Calculated properties

Task: estimate the r2SCAN result for BaMgRhAl2 [P4/mmm, #123].
Answer: volume per atom 24 Å^3/atom

Q: What does r2SCAN+U give for MnIn2TeO8 [Cmmm, #65]?
A: The volume per atom is 12 Å^3/atom.

Task: estimate the r2SCAN+rVV10 result for C8H9NS [P21/c, #14].
Answer: volume per atom 10 Å^3/atom

Task: estimate the r2SCAN result for Ti8VBi2 [C2/m].
Answer: volume per atom 18 Å^3/atom

Q: What does r2SCAN give for BiNb3(PO4)6 [R3, #146]?
A: The volume per atom is 15 Å^3/atom.

As measured, SrGa2Te4 (Cccm) has a volume of 32.54 Å³/atom (diffraction).
Task: estimate the r2SCAN+rVV10 result for SrGa2Te4 [I422, #97].
Answer: volume per atom 33 Å^3/atom

Q: What does r2SCAN+rVV10 give for BiSeAt [P3m1, #156]?
A: The volume per atom is 36 Å^3/atom.

Task: estimate the r2SCAN result for BaCu2Sb2 [I4/mmm, #139].
Answer: volume per atom 24 Å^3/atom